Calculated properties

- La2CoAl2O7 (space group P-42_1m, #113): r2SCAN+U theoretical density 5.00 g cm⁻³, signed distance to the hull of all other phases (positive above) 87 meV/atom
- titanium nitride fluoride (space group P4/nmm, #129): DFT (r2SCAN) theoretical density 3.83 g cm⁻³, cohesive energy 5.95 eV/atom
- CaFe2Se4 (space group P4/nbm, #125): r2SCAN linear response magnon band width W_mag (linear-response method) 196 meV, Weiss constant θ from linear-response J_ij -1691 K, magnon velocity v_m calculated by the linear-response method 98.2 km s⁻¹, mean-field Néel temperature T_N from linear-response theory 1588 K
- FeRhO2(OH)2 (space group P2_1/c, #14): DFT (r2SCAN) G 93 GPa, Young's modulus E 240 GPa
- Ce2MgSn4Bi (space group I4/mmm, #139): DFT (r2SCAN) maximum local magnetic moment 0.96 μB, μ_0M_s 0.00 T, absolute DOS spin polarization at E_F 0.0 %, energy of the lowest non-ferromagnetic order relative to the ferromagnetic state -4.9 meV per magnetic atom
- ScCoSn (space group Cm, #8): DFT (r2SCAN) V/N 19.2 A^3/atom
- TlTa(BO3)2 (space group P-3, #147): hybrid DFT (HSE06) calculated min. direct gap 4.61 eV
- CrMoCl6 (space group Fdd2, #43): DFT (PBE) maximum local magnetic moment 2.78 μB, μ_0M_s 0.34 T, energy of the lowest non-ferromagnetic order relative to the ferromagnetic state 7 meV per magnetic atom
- Sc2FeAlSi (space group Imm2, #44): DFT (r2SCAN) V/N 17.4 A^3/atom
- ZrCrGe (space group Pnma): DFT (PBE) V/N 16.7 A^3/atom
- Mn3FeSb4 (space group P-3m1, #164): DFT (r2SCAN) maximum local magnetic moment 3.92 μB, μ_0M_s 0.97 T, absolute DOS spin polarization at E_F 40 %, energy of the lowest non-ferromagnetic order relative to the ferromagnetic state 47 meV per magnetic atom
- Cr6GeSe (space group Pm-3, #200): DFT (PBE) G 111 GPa, Young's modulus E 285 GPa
- CaMgCo2H6 (space group P4/mmm, #123): DFT (r2SCAN) calculated energy gap 1.56 eV
- lead fluoride (space group P-62c, #190): r2SCAN+rVV10 V/N 15.6 A^3/atom [measured: PbF2 (Fm-3m): volume = 18.02 Å³/atom (diffraction)]
- Cu4Mg5S7 (space group P-3m1, #164): DFT (r2SCAN) E_f -1.09 eV/atom
- cupric oxide (space group P4_2/mmc, #131): r2SCAN+rVV10 calculated min. direct gap 0.83 eV